Relaxed structures from a DFT study of Pd on As's site in As2Te3 (C2/m)

They can include metastable forms and reference structures, such as a clean host or a free molecule. Learned potentials proposed many of the starting structures, and made any amorphous part.

A periodic cell (As39PdTe60, atomic moments summing to 0.7 μB), relaxed in r2SCAN+rVV10:
100
Lattice="-14.6132 0 -0.0479 -6.4507 10.0542 -9.9761 -6.4507 -10.0542 -9.9761" pbc="T T T"
Te -14.864 0.004 -19.62
As -17.394 0.005 -18.56
Te -20.007 0.009 -17.072
Te -12.707 2.025 -17.106
Te -12.666 -2.008 -17.025
Te -23.783 0.018 -16.68
Te -16.468 -2.007 -16.627
Te -16.477 2.011 -16.636
As -18.9 -2.01 -15.596
As -11.588 0.024 -15.562
As -18.908 2.037 -15.595
As -11.657 4.035 -15.616
As -11.524 -3.949 -15.462
As -22.511 -2.1 -14.573
As -22.447 2.059 -14.492
As -15.153 -4.045 -14.392
As -15.156 -0.005 -14.362
As -15.163 4.02 -14.382
Te -10.305 -6.059 -13.355
Te -17.577 -4.019 -13.353
Te -10.299 -1.992 -13.44
Te -17.592 0.001 -13.338
Te -10.212 1.928 -13.275
Te -17.589 4.017 -13.346
Te -10.27 6.014 -13.322
Te -21.407 -4.024 -12.963
Te -14.068 -6.044 -12.882
Te -14.068 -2.01 -12.868
Te -21.634 -0.01 -12.872
Te -14.063 1.995 -12.867
Te -21.348 4.013 -12.916
Te -14.067 6.015 -12.872
Pd -9.354 0.021 -11.526
As -9.379 -8.074 -11.393
As -16.667 -6.045 -11.424
As -9.374 -4.042 -11.411
As -16.659 -2.02 -11.42
As -16.651 2.007 -11.405
As -16.669 6.002 -11.393
As -9.381 8.002 -11.402
As -9.314 4.021 -11.336
Te -19.217 -6.03 -10.362
Te -11.914 -8.044 -10.302
Te -11.914 -4.006 -10.317
Te -19.209 -2.012 -10.338
Te -11.763 0.007 -10.342
Te -19.217 1.99 -10.332
Te -11.875 3.993 -10.307
Te -19.218 6.022 -10.331
Te -11.911 8.023 -10.304
Te -8.474 -1.893 -9.813
Te -15.713 -8.045 -9.692
Te -8.408 -5.977 -9.69
Te -15.7 -4.028 -9.685
Te -15.681 -0.002 -9.677
Te -8.401 1.987 -9.675
Te -15.71 4.015 -9.676
Te -15.706 8.039 -9.684
Te -8.377 6.029 -9.648
As -18.267 -8.028 -8.628
As -10.947 -6.016 -8.582
As -18.246 -3.992 -8.629
As -10.952 -1.986 -8.6
As -18.219 0.006 -8.591
As -10.911 2.017 -8.568
As -18.304 3.993 -8.608
As -10.931 6.035 -8.569
As -18.26 8.061 -8.601
Te -13.54 -6.015 -7.125
Te -6.278 -3.987 -7.138
Te -13.55 -1.998 -7.11
Te -6.25 -0.01 -7.129
Te -13.536 2.013 -7.11
Te -6.24 4.012 -7.098
Te -13.524 6.03 -7.128
Te -17.343 -2.019 -6.661
Te -17.345 2 -6.668
Te -17.361 -6.04 -6.641
Te -10.001 -4.028 -6.635
Te -10.002 -0.009 -6.633
Te -9.996 4.024 -6.626
Te -17.303 6.025 -6.648
As -12.444 -3.998 -5.617
As -5.179 -2.001 -5.618
As -12.442 0.005 -5.61
As -5.186 2.026 -5.619
As -12.438 4.014 -5.609
As -15.991 -4.03 -4.413
As -8.713 -2.034 -4.402
As -16.003 -0.024 -4.402
As -8.705 1.991 -4.413
As -16.022 3.979 -4.436
Te -11.144 -2.02 -3.375
Te -11.135 2.009 -3.376
Te -3.829 -0.01 -3.346
Te -14.916 -2.026 -2.902
Te -7.627 -0.016 -2.895
Te -14.932 1.99 -2.904
As -10.209 -0.024 -1.439
Te -12.764 -0.009 -0.355

A periodic cell (As19PdTe30, charge +1), relaxed in r2SCAN+rVV10:
50
Lattice="-0.8559 0 9.9521 7.3066 -10.0542 0.0239 7.3066 10.0542 0.0239" pbc="T T T"
Te 5.318 1.905 0.219
Te 5.439 -1.927 0.324
Te 5.432 -6.058 0.405
Te 5.338 6.035 0.385
Te 12.732 0.009 0.483
As 10.053 -3.889 1.385
As 2.901 -2.073 1.45
As 10.2 3.942 1.415
As 10.213 0.024 1.476
As 2.876 1.974 1.471
Te 7.308 -3.91 2.611
Te 7.361 0.088 2.6
Te 7.42 4.036 2.673
Te 7.522 8.009 2.786
Te 7.538 -8.048 2.931
Te 3.7 -4.056 3.437
Te 3.706 -0.026 3.414
Te 3.781 4.053 3.45
Te 10.767 -1.992 3.506
Te 10.849 2.021 3.51
As 8.222 -1.945 4.119
As 8.317 2.024 4.17
As 1.23 -0.065 4.288
As 8.514 6.036 4.282
As 8.671 -6.184 4.452
As 4.998 2.175 5.411
As 5.15 -2.107 5.584
As 5.404 -6.053 5.816
As 5.284 6.083 5.778
As 12.758 -0.004 5.862
Te 2.58 2.024 6.54
Te 10.275 0.007 6.635
Te 10.099 -3.932 6.653
Te 2.75 -1.951 6.689
Te 10.224 4.004 6.672
Te 5.821 0.033 7.108
Te 6.197 3.969 7.081
Te 6.31 -3.97 7.207
Te 6.377 -8.04 7.365
Te 6.338 8.02 7.35
Pd 3.542 -0.01 8.437
As 3.651 -4.121 8.598
As 10.963 -1.965 8.616
As 10.957 1.97 8.594
As 3.532 4.158 8.568
Te 8.41 -1.926 9.611
Te 8.422 1.981 9.605
Te 8.421 5.986 9.643
Te 8.339 -6.009 9.677
Te 1.184 -0.003 9.686

A periodic cell (As19PdTe30, charge +1), relaxed in HSE06:
50
Lattice="-0.8559 0 9.9521 7.3066 -10.0542 0.0239 7.3066 10.0542 0.0239" pbc="T T T"
Te 5.298 -1.883 0.133
Te 5.209 -6.051 0.426
Te 5.404 6.127 0.443
Te 12.673 -0.017 0.52
Te 5.587 2.064 0.485
As 9.934 3.795 1.285
As 10.2 -3.984 1.44
As 2.963 -1.845 1.452
As 10.162 -0.092 1.485
As 2.989 2.133 1.485
Te 7.069 3.699 2.357
Te 7.295 -0.213 2.5
Te 7.368 -4.073 2.643
Te 7.552 -8.005 2.688
Te 7.598 8.125 3.007
Te 3.735 0.058 3.411
Te 3.876 -4.055 3.516
Te 10.784 -2.02 3.535
Te 10.577 1.986 3.477
Te 3.598 4.095 3.451
As 8.035 1.844 3.987
As 8.253 -2.063 4.141
As 8.418 -6.026 4.237
As 1.27 0.156 4.265
As 8.779 6.348 4.576
As 5.001 -2.332 5.31
As 5.295 2.172 5.735
As 5.219 -6.162 5.777
As 12.809 -0.002 5.917
As 5.515 6.11 5.887
Te 2.579 -2.088 6.402
Te 10.307 -0.008 6.626
Te 10.314 -4.011 6.674
Te 10.062 3.894 6.693
Te 2.885 1.976 6.751
Te 6.158 -4.061 7.018
Te 5.89 0.052 7.144
Te 6.391 4.079 7.321
Te 6.319 -8.021 7.395
Te 6.446 8.081 7.442
Pd 3.627 0.053 8.427
As 3.443 -4.219 8.569
As 10.942 -1.936 8.626
As 10.942 1.917 8.62
As 3.685 4.21 8.596
Te 8.486 -5.991 9.65
Te 8.437 -2.019 9.587
Te 8.394 1.84 9.562
Te 1.316 0.04 9.677
Te 8.309 6.022 9.681

A periodic cell (As19PdTe30, net moment 1 μB), relaxed in HSE06:
50
Lattice="-0.8559 0 9.9521 7.3066 -10.0542 0.0239 7.3066 10.0542 0.0239" pbc="T T T"
Te 5.289 1.893 0.165
Te 5.343 6.012 0.346
Te 5.407 -6.064 0.404
Te 5.456 -2.048 0.379
Te 12.704 0.008 0.461
As 10.098 -3.939 1.411
As 2.966 -2.086 1.448
As 2.883 1.956 1.412
As 10.19 3.95 1.401
As 10.209 0.015 1.452
Te 7.393 0.008 2.59
Te 7.461 -4.025 2.724
Te 7.432 4.038 2.655
Te 7.564 8.024 2.797
Te 7.579 -8.057 2.946
Te 3.686 -4.081 3.412
Te 10.845 -1.975 3.419
Te 3.747 -0.032 3.387
Te 3.801 4.071 3.44
Te 10.816 2.004 3.475
As 8.34 -1.983 4.13
As 8.308 1.995 4.125
As 1.298 -0.053 4.287
As 8.527 6.024 4.256
As 8.703 -6.166 4.454
As 4.973 2.165 5.416
As 5.151 -2.092 5.632
As 5.227 6.082 5.759
As 5.408 -6.043 5.852
As 12.754 0.004 5.898
Te 2.569 2.078 6.458
Te 10.277 0.019 6.632
Te 10.081 -3.926 6.663
Te 2.766 -1.959 6.712
Te 10.244 4.004 6.65
Te 5.781 0.028 7.114
Te 6.154 3.977 7.058
Te 6.305 -3.958 7.236
Te 6.308 8 7.339
Te 6.385 -8.037 7.383
Pd 3.547 -0.037 8.447
As 3.662 -4.099 8.638
As 10.922 -1.971 8.614
As 10.942 1.992 8.602
As 3.528 4.122 8.578
Te 8.411 -1.967 9.637
Te 8.435 2.009 9.592
Te 8.357 -6.024 9.696
Te 1.208 -0.015 9.701
Te 8.447 6.013 9.655

A periodic cell (As19PdTe30, charge -1), relaxed in HSE06:
50
Lattice="-0.8559 0 9.9521 7.3066 -10.0542 0.0239 7.3066 10.0542 0.0239" pbc="T T T"
Te 5.253 1.908 0.149
Te 5.285 6.014 0.349
Te 5.413 -6.085 0.417
Te 5.542 -2.104 0.456
Te 12.644 -0.001 0.471
As 10.129 -0.002 1.424
As 2.831 1.906 1.373
As 10.173 3.954 1.363
As 10 -4.006 1.515
As 3.052 -2.11 1.463
Te 7.346 -0.007 2.557
Te 7.406 4.059 2.593
Te 7.568 8.02 2.724
Te 7.484 -4.047 2.789
Te 7.576 -8.091 2.976
Te 3.775 -0.025 3.339
Te 3.666 -4.076 3.41
Te 10.821 -1.928 3.356
Te 3.795 4.112 3.367
Te 10.773 2.026 3.471
As 8.327 -1.986 4.144
As 8.265 2.005 4.071
As 8.49 6.019 4.203
As 1.32 -0.1 4.251
As 8.781 -6.264 4.539
As 5.003 2.186 5.429
As 5.229 -2.072 5.69
As 5.198 6.125 5.769
As 5.538 -6.031 5.908
As 12.793 0.011 5.932
Te 2.582 2.08 6.392
Te 10.036 -3.882 6.621
Te 10.299 0.047 6.594
Te 10.359 4.047 6.599
Te 2.825 -1.938 6.751
Te 6.134 4.012 7.057
Te 5.796 0.052 7.158
Te 6.394 -3.925 7.302
Te 6.455 -8.063 7.447
Te 6.305 7.996 7.369
Pd 3.603 -0.098 8.519
As 10.836 -1.973 8.622
As 10.942 1.997 8.594
As 3.49 4.135 8.622
As 3.736 -4.088 8.661
Te 8.432 2.081 9.508
Te 8.336 -1.918 9.603
Te 8.503 6.041 9.615
Te 8.306 -6.018 9.71
Te 1.216 -0.033 9.654

A periodic cell (As19PdTe30, charge -2, net moment 1 μB), relaxed in HSE06 with forces of up to 0.12 eV/Å left:
50
Lattice="-0.8559 0 9.9521 7.3066 -10.0542 0.0239 7.3066 10.0542 0.0239" pbc="T T T"
Te 5.302 -2.03 0.181
Te 5.402 2.048 0.272
Te 5.348 -6.092 0.383
Te 5.396 6.084 0.409
Te 12.629 0.001 0.489
As 2.833 -1.972 1.354
As 10.09 0.001 1.359
As 2.943 2.04 1.417
As 10.045 -3.966 1.474
As 9.989 3.99 1.569
Te 7.29 -0.027 2.428
Te 7.475 -4.072 2.632
Te 7.465 4.028 2.695
Te 7.645 -8.017 2.957
Te 7.624 8.049 2.983
Te 3.771 -4.129 3.344
Te 3.83 -0.015 3.28
Te 3.791 4.088 3.349
Te 10.718 -1.977 3.402
Te 10.699 1.895 3.383
As 8.196 -1.986 4.023
As 8.18 1.92 4.048
As 1.413 0.022 4.306
As 8.814 -6.249 4.561
As 8.829 6.301 4.601
As 5.088 -2.138 5.506
As 5.097 2.097 5.512
As 5.297 -6.1 5.782
As 12.88 -0.026 5.931
As 5.464 6.062 5.854
Te 2.634 -2.051 6.431
Te 10.381 -0.04 6.542
Te 2.648 2.023 6.475
Te 10.291 -3.944 6.572
Te 10.132 3.857 6.562
Te 6.21 -3.986 7.094
Te 5.678 -0.015 7.124
Te 6.296 3.885 7.132
Te 6.397 -8.001 7.359
Te 6.469 8.014 7.433
As 10.909 -1.987 8.606
Pd 3.533 0.06 8.565
As 10.848 1.99 8.6
As 3.569 -4.185 8.72
As 3.669 4.168 8.715
Te 8.392 -2.053 9.486
Te 8.341 1.948 9.509
Te 8.428 -6.023 9.648
Te 1.115 0.02 9.699
Te 8.334 5.98 9.687

A periodic cell (As19PdTe30, charge -3), relaxed in HSE06:
50
Lattice="-0.8559 0 9.9521 7.3066 -10.0542 0.0239 7.3066 10.0542 0.0239" pbc="T T T"
Te 5.417 -6.189 0.42
Te 5.591 -2.138 0.386
Te 5.569 2.175 0.39
Te 5.294 6.192 0.404
Te 12.573 -0.02 0.477
As 3.072 -2.012 1.277
As 10.026 -0.008 1.344
As 3.12 1.849 1.34
As 10.193 4.045 1.513
As 9.978 -4.078 1.597
Te 7.303 0.03 2.573
Te 7.459 4.137 2.579
Te 7.472 -4.094 2.794
Te 7.67 -8.148 2.919
Te 7.642 8.047 2.871
Te 3.81 -4.087 3.338
Te 10.713 -1.913 3.389
Te 3.921 -0.044 3.398
Te 3.773 4.132 3.382
Te 10.749 2.002 3.451
As 8.241 2.059 4.061
As 8.243 -1.985 4.154
As 8.669 6.034 4.252
As 1.485 -0.135 4.379
As 8.77 -6.385 4.546
As 5.098 2.216 5.596
As 5.043 6.155 5.69
As 5.266 -6.074 5.776
As 12.589 0.008 5.829
As 4.977 -1.901 6.003
Te 2.335 -2.219 6.455
Te 2.604 2.097 6.471
Te 10.094 0.047 6.567
Te 9.942 -3.924 6.682
Te 10.15 3.999 6.714
Te 6.177 4.193 7.044
Te 6.179 0.381 7.135
Te 6.257 -4.089 7.19
Te 6.313 -8.094 7.282
Te 6.172 8.058 7.277
Pd 4.03 -0.942 8.008
As 10.732 -1.991 8.572
As 10.806 1.947 8.589
As 3.804 -4.205 8.749
As 3.673 4.165 8.822
Te 1.792 -0.031 9.38
Te 8.255 -1.953 9.589
Te 8.335 2.079 9.551
Te 8.436 -6.078 9.743
Te 8.517 6.037 9.662

A periodic cell (As19PdTe30, charge -1, net moment 2 μB), relaxed in HSE06:
50
Lattice="-0.8559 0 9.9521 7.3066 -10.0542 0.0239 7.3066 10.0542 0.0239" pbc="T T T"
Te 5.359 -1.964 0.248
Te 5.353 1.966 0.245
Te 5.377 -6.042 0.375
Te 5.369 6.043 0.373
Te 12.676 0.002 0.478
As 10.163 -3.99 1.44
As 2.902 -1.996 1.402
As 10.171 0.007 1.417
As 2.905 1.983 1.41
As 10.175 3.993 1.436
Te 7.367 0 2.567
Te 7.473 -4.089 2.728
Te 7.465 4.088 2.715
Te 7.591 -8.041 2.924
Te 7.588 8.035 2.908
Te 3.752 -4.101 3.401
Te 10.804 -1.972 3.415
Te 3.787 -0.006 3.366
Te 10.807 1.976 3.416
Te 3.761 4.098 3.411
As 8.31 -1.992 4.12
As 8.309 1.996 4.111
As 1.354 -0.007 4.317
As 8.654 -6.088 4.385
As 8.64 6.072 4.363
As 5.108 -2.076 5.543
As 5.091 2.08 5.524
As 5.329 -6.058 5.825
As 5.302 6.057 5.812
As 12.754 -0.002 5.934
Te 10.151 -3.944 6.645
Te 2.705 -2.016 6.578
Te 10.264 0.003 6.619
Te 2.691 2.011 6.575
Te 10.172 3.946 6.637
Te 5.867 0.004 7.075
Te 6.237 3.949 7.133
Te 6.258 -3.95 7.151
Te 6.36 -8.02 7.389
Te 6.349 8.011 7.381
Pd 3.532 -0.002 8.434
As 3.618 -4.064 8.604
As 10.896 -1.996 8.613
As 10.9 1.996 8.61
As 3.603 4.068 8.614
Te 8.398 -2.007 9.599
Te 8.399 2.006 9.587
Te 8.408 -6.041 9.666
Te 1.135 -0.001 9.724
Te 8.418 6.038 9.651

A periodic cell (As19PdTe30, charge +1), relaxed in DD-RSH-CAM:
50
Lattice="-0.8559 0 9.9521 7.3066 -10.0542 0.0239 7.3066 10.0542 0.0239" pbc="T T T"
Te 5.304 -1.891 0.159
Te 5.27 -6.046 0.422
Te 5.429 6.122 0.433
Te 12.707 -0.007 0.515
Te 5.586 2.052 0.471
As 9.979 3.816 1.328
As 10.203 -3.949 1.441
As 2.9 -1.939 1.428
As 10.181 -0.053 1.472
As 2.966 2.133 1.505
Te 7.084 3.718 2.349
Te 7.291 -0.192 2.487
Te 7.388 -4.069 2.646
Te 7.572 -8.009 2.74
Te 7.606 8.092 2.997
Te 3.778 0.033 3.425
Te 3.876 -4.071 3.486
Te 10.597 1.987 3.51
Te 3.639 4.099 3.475
Te 10.789 -2.018 3.554
As 8.033 1.862 4.002
As 8.246 -2.042 4.147
As 8.452 -6.023 4.287
As 1.302 0.115 4.303
As 8.782 6.284 4.56
As 4.98 -2.206 5.327
As 5.171 2.092 5.64
As 5.232 -6.091 5.745
As 12.847 0.005 5.9
As 5.479 6.085 5.853
Te 2.536 -2.089 6.424
Te 10.337 -0.005 6.604
Te 10.286 -4.004 6.68
Te 10.071 3.906 6.682
Te 2.778 1.972 6.757
Te 6.146 -3.997 7.045
Te 5.804 -0.006 7.129
Te 6.333 4.003 7.244
Te 6.346 -7.985 7.367
Te 6.442 8.055 7.433
Pd 3.561 0.038 8.453
As 3.505 -4.187 8.564
As 10.968 -1.942 8.598
As 10.992 1.946 8.6
As 3.703 4.186 8.614
Te 8.446 -2.005 9.586
Te 8.425 1.866 9.563
Te 8.477 -5.997 9.676
Te 1.247 0.031 9.726
Te 8.323 6.02 9.677

A periodic cell (As19PdTe30, net moment 1 μB), relaxed in DD-RSH-CAM:
50
Lattice="-0.8559 0 9.9521 7.3066 -10.0542 0.0239 7.3066 10.0542 0.0239" pbc="T T T"
Te 5.311 1.894 0.177
Te 5.42 -6.067 0.411
Te 5.477 -2.048 0.389
Te 5.353 6.014 0.352
Te 12.716 0.008 0.472
As 10.085 -3.937 1.408
As 2.876 1.967 1.422
As 10.179 3.953 1.406
As 2.957 -2.087 1.455
As 10.195 0.017 1.456
Te 7.383 0.004 2.586
Te 7.415 4.04 2.648
Te 7.441 -4.031 2.71
Te 7.567 8.027 2.797
Te 7.58 -8.046 2.939
Te 3.699 -4.085 3.419
Te 10.847 -1.98 3.432
Te 3.767 -0.032 3.395
Te 3.814 4.073 3.439
Te 10.814 2.009 3.495
As 8.328 -1.992 4.138
As 8.292 1.997 4.13
As 1.303 -0.044 4.303
As 8.529 6.031 4.275
As 8.701 -6.155 4.467
As 4.966 2.151 5.404
As 5.143 -2.084 5.614
As 5.226 6.069 5.747
As 5.419 -6.037 5.842
As 12.771 0 5.888
Te 2.551 2.074 6.459
Te 10.282 0.019 6.617
Te 10.243 4.005 6.644
Te 10.068 -3.929 6.657
Te 2.742 -1.967 6.703
Te 5.788 0.026 7.12
Te 6.153 3.964 7.066
Te 6.31 -3.947 7.239
Te 6.319 7.987 7.341
Te 6.394 -8.034 7.391
Pd 3.541 -0.04 8.45
As 3.677 -4.095 8.628
As 10.938 -1.968 8.609
As 10.958 1.991 8.597
As 3.542 4.115 8.568
Te 8.4 -1.959 9.625
Te 8.427 2.004 9.582
Te 8.436 6.014 9.644
Te 8.346 -6.026 9.685
Te 1.198 -0.015 9.7

A periodic cell (As19PdTe30, charge -1), relaxed in DD-RSH-CAM:
50
Lattice="-0.8559 0 9.9521 7.3066 -10.0542 0.0239 7.3066 10.0542 0.0239" pbc="T T T"
Te 5.269 1.907 0.15
Te 5.295 6.018 0.349
Te 5.43 -6.092 0.426
Te 5.571 -2.105 0.464
Te 12.658 -0.005 0.482
As 10.115 0.016 1.427
As 2.826 1.929 1.385
As 10.171 3.959 1.372
As 10.004 -3.982 1.491
As 3.049 -2.104 1.464
Te 7.332 -0.022 2.542
Te 7.39 4.066 2.58
Te 7.584 8.03 2.733
Te 7.466 -4.059 2.779
Te 7.582 -8.08 2.966
Te 3.671 -4.091 3.418
Te 10.815 -1.933 3.366
Te 3.798 -0.024 3.353
Te 3.811 4.11 3.377
Te 10.749 2.023 3.494
As 8.224 2.004 4.075
As 8.312 -2.002 4.157
As 8.487 6.024 4.224
As 1.333 -0.078 4.278
As 8.766 -6.23 4.531
As 4.985 2.164 5.411
As 5.209 -2.055 5.671
As 5.19 6.099 5.748
As 5.57 -6.028 5.905
As 12.833 0.002 5.928
Te 2.553 2.08 6.394
Te 10.019 -3.894 6.62
Te 10.325 0.043 6.576
Te 10.378 4.042 6.594
Te 2.795 -1.948 6.747
Te 6.123 3.995 7.059
Te 5.787 0.054 7.162
Te 6.396 -3.907 7.302
Te 6.307 7.968 7.375
Te 6.478 -8.066 7.47
Pd 3.571 -0.075 8.497
As 10.859 -1.964 8.615
As 10.963 1.998 8.592
As 3.501 4.123 8.609
As 3.756 -4.083 8.657
Te 8.43 2.075 9.495
Te 8.329 -1.918 9.6
Te 8.498 6.041 9.614
Te 8.295 -6.026 9.702
Te 1.2 -0.035 9.67

A periodic cell (As19PdTe30, charge -2, net moment 1 μB), relaxed in DD-RSH-CAM:
50
Lattice="-0.8559 0 9.9521 7.3066 -10.0542 0.0239 7.3066 10.0542 0.0239" pbc="T T T"
Te 5.34 -2.024 0.194
Te 5.424 2.03 0.26
Te 5.367 -6.103 0.39
Te 5.405 6.092 0.412
Te 12.653 -0.002 0.508
As 2.837 -1.998 1.355
As 10.092 -0.015 1.375
As 2.942 2.045 1.422
As 10.046 -3.967 1.462
As 10.03 3.947 1.523
Te 7.278 -0.011 2.402
Te 7.451 -4.097 2.628
Te 7.466 4.058 2.695
Te 7.653 -8.018 2.96
Te 7.636 8.03 2.973
Te 3.861 -0.015 3.309
Te 3.805 -4.124 3.371
Te 10.689 -1.971 3.428
Te 10.701 1.901 3.397
Te 3.812 4.098 3.375
As 8.144 -1.991 4.025
As 8.166 1.942 4.059
As 1.426 0.007 4.343
As 8.806 -6.239 4.577
As 8.814 6.248 4.587
As 5.04 -2.089 5.48
As 5.042 2.062 5.464
As 5.282 -6.056 5.749
As 5.492 6.045 5.844
As 12.924 -0.022 5.937
Te 2.585 -2.054 6.458
Te 10.407 -0.035 6.527
Te 2.59 2.044 6.474
Te 10.304 -3.938 6.567
Te 10.119 3.873 6.574
Te 6.204 -3.959 7.082
Te 5.665 -0.004 7.132
Te 6.283 3.852 7.122
Te 6.392 -7.969 7.377
Te 6.48 8.007 7.473
Pd 3.468 0.04 8.523
As 10.934 -1.99 8.604
As 10.88 1.971 8.594
As 3.612 -4.162 8.698
As 3.692 4.156 8.695
Te 8.388 -2.051 9.475
Te 8.343 1.965 9.513
Te 8.421 -6.027 9.64
Te 1.072 0.021 9.731
Te 8.352 5.985 9.673

A periodic cell (As19PdTe30, charge -3), relaxed in DD-RSH-CAM:
50
Lattice="-0.8559 0 9.9521 7.3066 -10.0542 0.0239 7.3066 10.0542 0.0239" pbc="T T T"
Te 5.408 -6.183 0.42
Te 5.602 -2.145 0.438
Te 5.579 2.149 0.367
Te 5.32 6.169 0.39
Te 12.593 -0.011 0.479
As 3.053 -2.007 1.331
As 3.1 1.882 1.326
As 10.044 -0.006 1.389
As 10.038 -4.052 1.517
As 10.143 4.039 1.492
Te 7.322 0.011 2.595
Te 7.443 4.121 2.584
Te 7.464 -4.116 2.775
Te 7.659 -8.091 2.893
Te 7.64 8.076 2.887
Te 3.811 -4.081 3.352
Te 10.765 -1.935 3.391
Te 3.921 -0.034 3.434
Te 10.766 2.001 3.448
Te 3.802 4.116 3.378
As 8.25 2.056 4.086
As 8.285 -2.016 4.165
As 8.663 6.06 4.284
As 1.477 -0.091 4.424
As 8.733 -6.272 4.469
As 5.093 2.18 5.597
As 5.052 6.095 5.667
As 5.285 -6.049 5.781
As 12.597 0.01 5.827
As 4.945 -1.874 5.98
Te 2.241 -2.179 6.468
Te 2.606 2.114 6.495
Te 10.086 0.034 6.558
Te 9.95 -3.951 6.676
Te 10.15 4.011 6.691
Te 6.197 0.309 7.118
Te 6.194 4.146 7.068
Te 6.266 -4.037 7.193
Te 6.304 -8.086 7.302
Te 6.155 8.034 7.28
Pd 4 -0.972 8.018
As 10.763 -1.987 8.563
As 10.82 1.956 8.586
As 3.808 -4.179 8.75
As 3.683 4.116 8.738
Te 1.75 -0.034 9.399
Te 8.252 -1.978 9.617
Te 8.313 2.066 9.561
Te 8.441 -6.085 9.698
Te 8.498 6.049 9.662

A periodic cell (As19PdTe30, charge -1, net moment 2 μB), relaxed in DD-RSH-CAM:
50
Lattice="-0.8559 0 9.9521 7.3066 -10.0542 0.0239 7.3066 10.0542 0.0239" pbc="T T T"
Te 5.373 -1.963 0.242
Te 5.372 1.962 0.24
Te 5.394 -6.052 0.382
Te 5.395 6.055 0.381
Te 12.708 0.003 0.501
As 10.147 -3.953 1.443
As 2.888 -2.02 1.405
As 10.173 0.006 1.419
As 2.893 2.011 1.409
As 10.151 3.96 1.44
Te 7.352 -0.001 2.524
Te 7.466 -4.086 2.715
Te 7.456 4.085 2.703
Te 7.615 8.036 2.95
Te 7.622 -8.038 2.964
Te 3.789 -4.11 3.408
Te 10.792 -1.963 3.443
Te 3.851 -0.006 3.379
Te 10.789 1.969 3.443
Te 3.804 4.105 3.421
As 8.27 -1.984 4.112
As 8.264 1.986 4.105
As 8.694 -6.095 4.434
As 1.413 -0.005 4.374
As 8.674 6.081 4.412
As 5.038 -2.064 5.483
As 5.026 2.067 5.466
As 5.325 -6.043 5.795
As 5.3 6.038 5.782
As 12.823 -0.002 5.923
Te 2.628 -2.044 6.561
Te 10.321 0.001 6.597
Te 2.619 2.038 6.558
Te 10.163 3.936 6.645
Te 10.143 -3.936 6.652
Te 5.826 0.001 7.042
Te 6.223 -3.934 7.125
Te 6.209 3.934 7.109
Te 6.374 -8.001 7.401
Te 6.368 7.991 7.39
Pd 3.491 -0.003 8.42
As 3.631 -4.084 8.609
As 10.941 -1.984 8.611
As 10.94 1.987 8.609
As 3.625 4.087 8.618
Te 8.404 -2.002 9.586
Te 8.402 1.998 9.577
Te 8.397 -6.034 9.676
Te 1.098 0 9.748
Te 8.4 6.031 9.662

A periodic cell (As19PdTe30, charge -2, atomic moments summing to 0.6 μB), relaxed in r2SCAN+rVV10:
50
Lattice="-0.8559 0 9.9521 7.3066 -10.0542 0.0239 7.3066 10.0542 0.0239" pbc="T T T"
Te 5.315 -2.006 0.184
Te 5.396 2.016 0.26
Te 5.363 -6.099 0.403
Te 5.405 6.088 0.421
Te 12.659 0.001 0.506
As 2.819 -1.993 1.369
As 10.088 -0.003 1.376
As 2.919 2.048 1.432
As 10.025 -3.959 1.467
As 9.992 3.974 1.552
Te 7.278 -0.015 2.427
Te 7.445 -4.079 2.656
Te 7.448 4.043 2.718
Te 7.608 -8.014 2.956
Te 7.589 8.032 2.972
Te 3.787 -4.106 3.349
Te 3.825 -0.016 3.294
Te 10.72 -1.981 3.423
Te 10.714 1.906 3.405
Te 3.788 4.081 3.36
As 8.178 -1.984 4.052
As 8.175 1.932 4.086
As 1.39 0.014 4.329
As 8.8 -6.261 4.586
As 8.815 6.283 4.603
As 5.085 -2.147 5.491
As 5.094 2.102 5.493
As 5.325 -6.098 5.771
As 5.476 6.069 5.842
As 12.89 -0.025 5.91
Te 2.618 -2.022 6.485
Te 10.368 -0.036 6.523
Te 2.629 1.998 6.519
Te 10.28 -3.94 6.555
Te 10.14 3.867 6.553
Te 6.245 -3.977 7.086
Te 5.73 -0.011 7.113
Te 6.313 3.886 7.123
Te 6.415 -8.009 7.37
Te 6.485 8.026 7.443
Pd 3.553 0.044 8.52
As 10.927 -1.982 8.604
As 10.866 1.979 8.594
As 3.592 -4.194 8.689
As 3.676 4.177 8.689
Te 8.374 -2.03 9.461
Te 8.33 1.943 9.49
Te 8.404 -6.01 9.623
Te 1.132 0.012 9.656
Te 8.328 5.963 9.654

A periodic cell (As19PdTe30, charge -2, atomic moments summing to 0.6 μB), relaxed in r2SCAN+rVV10:
50
Lattice="-0.8559 0 9.9521 7.3066 -10.0542 0.0239 7.3066 10.0542 0.0239" pbc="T T T"
Te 5.322 -1.995 0.181
Te 5.389 2.002 0.246
Te 5.377 -6.103 0.4
Te 5.407 6.09 0.421
Te 12.672 -0.001 0.512
As 2.821 -2.014 1.36
As 10.104 -0.013 1.379
As 2.917 2.056 1.43
As 10.025 -3.96 1.465
As 10.023 3.948 1.528
Te 7.275 -0.009 2.42
Te 7.439 -4.073 2.65
Te 7.459 4.037 2.711
Te 7.612 -8.019 2.965
Te 7.6 8.024 2.976
Te 3.835 -0.012 3.311
Te 3.795 -4.107 3.367
Te 10.707 -1.976 3.434
Te 10.717 1.904 3.407
Te 3.782 4.087 3.372
As 8.157 -1.979 4.05
As 8.174 1.934 4.085
As 1.396 0.004 4.34
As 8.788 -6.258 4.586
As 8.81 6.265 4.595
As 5.057 -2.12 5.476
As 5.06 2.084 5.466
As 5.312 -6.079 5.753
As 5.493 6.07 5.842
As 12.911 -0.025 5.912
Te 2.601 -2.021 6.499
Te 10.389 -0.033 6.532
Te 2.61 2.006 6.52
Te 10.297 -3.933 6.563
Te 10.136 3.874 6.57
Te 6.232 -3.97 7.073
Te 5.715 -0.006 7.116
Te 6.297 3.877 7.111
Te 6.41 -7.997 7.366
Te 6.49 8.029 7.463
Pd 3.51 0.034 8.486
As 10.933 -1.988 8.61
As 10.881 1.973 8.591
As 3.616 -4.183 8.688
As 3.682 4.171 8.688
Te 8.378 -2.023 9.461
Te 8.34 1.948 9.496
Te 8.402 -6.01 9.629
Te 1.113 0.013 9.683
Te 8.347 5.965 9.656
